First-principles data

tetragonal GaAgS₂ by CHGNet 0.3.0 (machine-learned potential) => frequency of the lowest Γ-point optical mode (negative values denote imaginary frequencies) 34.86 cm^-1
Al₂AgCo₂Ni (P4̄m2, #115) by SevenNet-0 (machine-learned potential) => volume 15.8 Å^3/atom
FeMgO₂ (R3̄m, #166), uniaxial [11̄00] strain of +3% by DFT-PBE => unit-cell parameter a 3.051 Å, c-axis lattice parameter 15.06 Å, crystallographic density Dx 4.691 g/cm3, mean distance to the closest neighbouring atom 2.118 Å, shortest Mg–neighbor distance in the first coordination shell 2.097 Å, distance from Mg to its farthest first-shell neighbor 2.143 Å
SnCo₂Ag (F4̄3m, #216) by DFT-PBE => volume 15.2 Å^3/atom
InSe, sheet, -0.75% biaxial strain in its plane by DFT-PBE => CBM depth below vacuum 4.41 eV
Mg₂GeSiN₄ (Pc, #7) by DFT (LDA) => mh* (harmonic average over directions) 1.624 m0
Zn₃CdS₄ (P3m1, #156), +2.4% axial strain along [0001] at fixed cross-section by Stillinger-Weber (force field) => energy difference ΔE with respect to the unstrained lattice 4.088 meV per atom, applied uniaxial stress (σ > 0 for tension) 2.441 GPa
ZnCdO₂ (P3m1, #156), uniaxial [0001] strain of -1% by PBE+D3(BJ) (remark: doubtful: the gap is so narrow that the bands may be crossed or inverted) => calculated smallest direct gap 0.054 eV
CdZnSc4O8 (F-43m) by MACE-MPA-0 (machine-learned potential) => volume 12.8 Å^3/atom
NbAs (I4₁md, #109), uniaxial [100] strain of -1.5% by DFT-PBEsol => c-axis lattice parameter 11.67 Å, crystallographic density Dx 8.152 g/cm3, mean distance to the closest neighbouring atom 2.600 Å, shortest Nb–neighbor distance in the first coordination shell 2.597 Å, distance from Nb to its farthest first-shell neighbor 2.607 Å, average Poisson strain 0.599 % [expt.: unstrained NbAs (NbAs type, I41md): a = 3.452, c = 11.68 Å; unstrained NbAs (tetragonal, I41md): density = 7.93 g/cm³]
SiGe (Pmma, #51), uniaxial [001] strain of +1.2% by GFN1-xTB (tight binding) => energy difference ΔE with respect to the unstrained lattice 0.804 meV per atom, applied uniaxial stress (σ > 0 for tension) 0.935 GPa
GeSi₃ (C2/m, #12), at p = 3 GPa by DFT (r2SCAN) => unit-cell parameter a 12.74 Å, cell parameter along the b axis 3.846 Å, c-axis lattice parameter 6.652 Å, crystallographic density Dx 3.245 g/cm3, mean distance to the closest neighbouring atom 2.338 Å, shortest Ge–neighbor distance in the first coordination shell 2.362 Å
WS₃ (P4/ncc, #130) by RPBE => calculated E_gap 1.10 eV
GeSc₄Te₇ (P3̄m1, #164) by rVV10 => frequency of the lowest Γ-point optical mode (negative values denote imaginary frequencies) 16.20 cm^-1
GeSi₅ (I4̄m2, #119), (001) plane strained biaxially by -2.25% by GFN1-xTB (tight binding) => frequency of the lowest Γ-point optical mode (negative values denote imaginary frequencies) 92.30 cm^-1
Ga₂Cr₂In₂O₉ (Pbam, #55) by PBE+U => heat of formation -2.05 eV atom⁻¹
MoTi₃Si₈ (P2/m, #10) by LAK => calculated E_gap 0.00 eV
K2TaCl6 (Fm-3m) by SevenNet-l3i5 (machine-learned potential) => volume 29.5 Å^3/atom [expt.: volume = 27.72 Å³/atom (293 K, diffraction)]
CdSn₂O₃ (Cmme, #67), with the lattice vectors of Sn₂ZnO₃ by DFT (LDA) => N(E) within ~0.4 eV of EF 0.183 states/eV per atom
CaGeSi (R3m, #160) by TPSS (remark: doubtful: it includes the strain energy of another functional's geometry) => heat of formation -0.46 eV atom⁻¹
AgCrTe2 (R3m), +3% biaxial strain in the (0001) plane, other dimensions held by revPBE+U => calculated E_gap 0.00 eV
wurtzite InP (P6₃mc, #186) by DFT (LDA) => frequency of the lowest Γ-point optical mode (negative values denote imaginary frequencies) 50.49 cm^-1
Ta2TiSi6 (C222) by DFT (r2SCAN) (remark: doubtful: it includes the strain energy of another functional's geometry) => heat of formation -0.49 eV atom⁻¹
AlAs by DFT-PBEsol (remark: without LO-TO splitting) => highest Γ-point phonon frequency 353 cm^-1 [expt.: highest zone-centre phonon = 363 cm⁻¹ (zinc blende, Raman)]
rock-salt AlN, +2% axial strain along [111] at fixed cross-section by MEAM (force field) (remark: without LO-TO splitting) => highest Γ-point phonon frequency 418 cm^-1 [expt.: AlN (F-43m): highest zone-centre phonon = 646 cm⁻¹ (film, infrared spectroscopic ellipsometry)]
CdBr₂, two-dimensional structure, with the lattice vectors of CdCl₂ by DFT (LDA) => electron effective mass 0.34 m0
SnCsBrI₂ perovskite (P4/mmm, #123), (001) plane strained biaxially by +1.5% by DFT (r2SCAN) (remark: doubtful) => energy difference ΔE with respect to the unstrained lattice 2.683 meV per atom
rock-salt ZnO (Fm3̄m, #225), (111) plane strained biaxially by -1% by DFT-PBE => static dielectric constant ε0 28.0 [expt.: unstrained ZnO (P63mc): static permittivity = 9 (300 K, bulk material)]
Zn₂SSe (Pmn2₁, #31), (010) plane strained biaxially by +0.8% by DFT-PBEsol (remark: without LO-TO splitting) => highest Γ-point phonon frequency 314 cm^-1
SnGe3Te4 (Cm), -1.5% biaxial strain in the (001) plane by AM05 (remark: doubtful: the gap is so narrow that the bands may be inverted) => mh* (harmonic average over directions) 0.127 m0
Pt₂Si (P6₃/mmc, #194), at p = 3 GPa by PET-OMat-S (machine-learned potential) => volume 14.9 Å^3/atom [expt.: Pt2Si (I4/mmm) at ambient pressure: volume = 15.49 Å³/atom (diffraction)]
Pt₂Te₂SeS (P3m1, #156) by PBE+D3(BJ) => volume 21.0 Å^3/atom